1. Sc2Ru3Sn in P-3m1, Ir substituting for Ru (next to 6 Sc and 2 Sn), 1 in 18: HISS electronic density of states near the Fermi level (within about 0.4 eV) 0.383 states/eV per atom
2. Y7ScSi8 in C2/m, far pair: HSE12s electronic density of states near the Fermi level (within about 0.4 eV) 0.432 states/eV per atom
3. Zr₄FeCo in I422, point defect v(Zr)⁰, 24-atom supercell: DFT-LDA electronic density of states near the Fermi level (within about 0.4 eV) 1.131 states/eV per atom
4. Ag₅Al in Cmmm: BEEF-vdW electronic density of states near the Fermi level (within about 0.4 eV) 0.302 states/eV per atom
5. CaIr₂Ge₂ in I4/mmm, point defect Fe(Ir), sublattice concentration 1/10: r2SCAN meta-GGA electronic density of states near the Fermi level (within about 0.4 eV) 0.315 states/eV per atom
6. MoN in P3m1, point defect S(N), sublattice concentration 1/18: r2SCAN meta-GGA electronic density of states near the Fermi level (within about 0.4 eV) 0.529 states/eV per atom
7. Sn₃Si₃CGe₅ in Cm, point defect v(Sn)⁰ (next to 1 C), 36-atom supercell: r2SCAN meta-GGA electronic density of states near the Fermi level (within about 0.4 eV) 0.182 states/eV per atom
8. TiAuZnGa in Pmmm, point defect Ag(Zn), sublattice concentration 1/8: HSE06 hybrid DFT electronic density of states near the Fermi level (within about 0.4 eV) 0.479 states/eV per atom
9. SnSb₁₁ in P3m1, point defect Ge(Sn), sublattice concentration 1/4: DFT (PBEsol) electronic density of states near the Fermi level (within about 0.4 eV) 0.300 states/eV per atom
10. ZrMoSi₄C₆ in Pmm2, point defect Sc(Zr), sublattice concentration 1/4: HSE06 hybrid DFT electronic density of states near the Fermi level (within about 0.4 eV) 0.143 states/eV per atom
11. Pd₄Cu₃As in I4/mmm, point defect Ge(As), sublattice concentration 1/4: HSE06 hybrid DFT electronic density of states near the Fermi level (within about 0.4 eV) 0.283 states/eV per atom
12. Ta₅Si₃ in Fmmm, point defect Al(Si) (10-fold site), sublattice concentration 1/12: r2SCAN meta-GGA electronic density of states near the Fermi level (within about 0.4 eV) 0.309 states/eV per atom
13. CuFeSb in R3̄m: DFT-LDA electronic density of states near the Fermi level (within about 0.4 eV) 0.771 states/eV per atom, spin polarization near the Fermi level -37.26 %, largest atomic spin magnetic moment 1.742 μ_B [experiment: CuFeSb (P4/nmm): ordered moment = 1.5 μB (for Fe, neutron powder diffraction)]
14. IrCoGe₂ in Fm3̄m, point defect In(Ge), sublattice concentration 1/16: r2SCAN meta-GGA electronic density of states near the Fermi level (within about 0.4 eV) 0.319 states/eV per atom, spin polarization near the Fermi level 18.70 %, total spin magnetic moment of the cell 13.62 μ_B, largest atomic spin magnetic moment 1.533 μ_B
15. Ni6AuCu2Sn3 in I4/mmm: r2SCAN meta-GGA electronic density of states near the Fermi level (within about 0.4 eV) 0.540 states/eV per atom
16. La₂Pd₃AuSb₄ in P4̄m2: HSE06 hybrid DFT electronic density of states near the Fermi level (within about 0.4 eV) 0.299 states/eV per atom
17. Ag₅Pb₂O₆ in P3̄1m, point defect Bi(Ag) (3-fold site), sublattice concentration 1/10: optB88-vdW electronic density of states near the Fermi level (within about 0.4 eV) 0.245 states/eV per atom
18. Ca6Sn2NS in Fm-3m, Na substituting for Ca, 1 in 18: DFT (PBEsol) electronic density of states near the Fermi level (within about 0.4 eV) 0.523 states/eV per atom
19. V₂WSi₂ in P4/mbm: HSE06 hybrid DFT electronic density of states near the Fermi level (within about 0.4 eV) 0.488 states/eV per atom
20. CsCl-type PdIn: TM electronic density of states near the Fermi level (within about 0.4 eV) 0.340 states/eV per atom
21. Ti6CO2 in P-31m: DFT-LDA electronic density of states near the Fermi level (within about 0.4 eV) 0.848 states/eV per atom
22. ScZrPSe in R3m: DFT (PBEsol) electronic density of states near the Fermi level (within about 0.4 eV) 0.324 states/eV per atom
23. LuIr₃B₂ in P6/mmm, point defect Sc(Lu), sublattice concentration 1/6: DFT (PBEsol) electronic density of states near the Fermi level (within about 0.4 eV) 0.338 states/eV per atom
24. ε-TaN in P6̄2m, point defect Ca(Ta) (3-fold site), sublattice concentration 1/18: DFT (PBEsol) electronic density of states near the Fermi level (within about 0.4 eV) 0.168 states/eV per atom
25. NbMo₃C₂N₂ in P6̄m2: r2SCAN meta-GGA electronic density of states near the Fermi level (within about 0.4 eV) 0.252 states/eV per atom
26. Sr₃ScTi₂O₉ in P3̄m1, point defect N(O) (next to 2 Ti), sublattice concentration 1/18: HSE12s electronic density of states near the Fermi level (within about 0.4 eV) 0.092 states/eV per atom
27. Zr₃IrNi₂Zn₃ in P6̄2m, point defect Co(Ni), sublattice concentration 1/6: r2SCAN meta-GGA electronic density of states near the Fermi level (within about 0.4 eV) 0.673 states/eV per atom
28. NbMo₂Pt₄Al₄ in Cm, point defect v(Mo)⁰ (next to 6 Al and 6 Pt), 33-atom supercell: HSEsol (remark: doubtful: the average over energy may be far from the value at the Fermi level itself, and can even change the other way) electronic density of states near the Fermi level (within about 0.4 eV) 0.340 states/eV per atom
29. AgCu₆In in P6̄m2, point defect Pd(Cu) (site 1 of 2), sublattice concentration 1/18: r2SCAN meta-GGA electronic density of states near the Fermi level (within about 0.4 eV) 0.268 states/eV per atom
30. MgLa₂Ir₄Si₃ in C222, point defect Ni(Ir) (site 2 of 3), sublattice concentration 1/12: r2SCAN meta-GGA electronic density of states near the Fermi level (within about 0.4 eV) 0.544 states/eV per atom
31. In2Ga3Sb5 in F222, As substituting for Sb (next to 4 Ga and 2 Sb), 1 in 15: r2SCAN+SOC electronic density of states near the Fermi level (within about 0.4 eV) 0.384 states/eV per atom
32. ZrRu₆P₄ in P6̄m2, point defect v(P)⁰ (6-fold site), 33-atom supercell: N12 electronic density of states near the Fermi level (within about 0.4 eV) 0.531 states/eV per atom